DFT results

Fe6Al2B [Fm-3m], (111) surface by DFT-r2SCAN => work function Φ 4.72 eV
(321) B2 CaHg surface by DFT-r2SCAN => work function Φ 3.02 eV
CaFe2As2 (Ca122) [I4/mmm], (001) surface by DFT-r2SCAN => work function Φ 1.77 eV [experiment: work function 2.7 eV (122-type iron arsenide, (001) face, photoemission spectroscopy)]
(010) Fe4Ni surface [Fmmm] by DFT-r2SCAN => work function Φ 4.78 eV